Simulation summary

When Sr2PdAlGa2 (space group P-6m2) is calculated with vdW-DF3-opt1, the atomic volume is 25 Å3/atom.

When Sr4PtPd (space group C2/m) is calculated with DFT-PBEsol, the crystallographic density Dx is 4.804 g/cc, the mean nearest-neighbour (NN) spacing is 2.962 Å, the cell length a is 15.71 Å, the lattice parameter b is 4.342 Å, the lattice parameter c is 7.499 Å and the cell angle beta (conventional cell) is 118.2 degrees.

When SrAgPtSi2 (space group I-4m2) is calculated with DFT (r2SCAN), the ρ0 × λ (∥ c) is 12.20 10⁻¹⁶ Ω m².

We ran Stillinger-Weber (force field) on Cd4Zn2SeS3Te2 (space group C2) and found that its speed of sound (shear waves, polycrystal) is 2.415 km s⁻¹ and its θD^el is 269.3 K.

We ran DFT-PBEsol on RbCd5 (space group P6/mmm) and found that its intrinsic resistivity at 300 K is 28 uOhm cm.

When unstrained MgSe (zincblende, F-43m) is measured, the band gap is 4.0 eV. We ran DD-r2SCANH on B4 MgSe (+3.6% biaxial strain in the (11-20) plane) and found that its calculated band gap Eg is 4.1 eV.

We ran DFT-PBEsol on CsLaTi2O6 (space group C2/m) and found that its GH is 39.84 GPa, its Young's modulus E in the Hill approximation is 105.2 GPa, its polycrystalline Poisson's ratio ν (Hill average) is 0.321, its speed of sound (longitudinal, polycrystalline) is 5.804 km s⁻¹ and its speed of sound (shear waves, polycrystal) is 2.982 km s⁻¹.

When TaTiPd2Cu2Al2 (space group P-4m2) is calculated with vdW-DF-C09 (remark: doubtful: it includes the strain energy of another functional's geometry), the formation energy from the elements is -0.4 eV per atom.

When GePtS3Se (space group C2/m) is calculated with PET-OMAD-S (machine-learned potential), the lowest optical phonon frequency at Γ (imaginary shown as negative) is 79.34 cm-1, the lattice thermal conductivity at 300 K, averaged over x, y and z is 11.78 W/(m·K) and the mean phonon thermal conductivity κph at 300 K, excluding phonon-isotope scattering is 12.05 W/(m·K).

In experiments on unstrained CdS (P63mc), the band gap is 2.5 eV. When wurtzite CdS (space group P6_3mc) (+1% biaxial strain in the (11-20) plane) is calculated with B3PW91, the calculated band gap Eg is 2.2 eV.

We ran hybrid DFT (HSE06) on BaZrAs2 (space group P6_3/mmc) and found that its atomic volume is 27 Å3/atom.

We ran DFT-PBEsol on Mg2PtO4 (space group Cmmm) and found that its static k value is 9.

When Ta2NbCo6Ga3 (space group Immm) is calculated with hybrid DFT (HSE06), the near-Fermi-level density of states (DOS, window half-width ≈ 0.4 eV) is 0.273 states/eV per atom, the spin polarisation of the electronic states near the Fermi level is -4.65 %, the maximum local spin moment is 1.407 μB and the E_mix (ref. TaCo2Ga and NbCo2Ga, both Fm-3m) is 0.783 meV/atom.

When Cs2SF4Cl2 (space group I4/m) is calculated with hybrid DFT (HSE06), the calculated band gap Eg is 3.1 eV.

We ran DFT (r2SCAN) on MgCuInTeS2 (space group Cm) and found that its atomic volume is 25 Å3/atom.

When TiVMo2O6 (space group R3) is calculated with DFT-PBEsol (remark: doubtful: it relaxed to a cell whose proportions differ from the given one's by over 8%), the lowest optical phonon frequency at Γ (imaginary shown as negative) is 90.92 cm-1.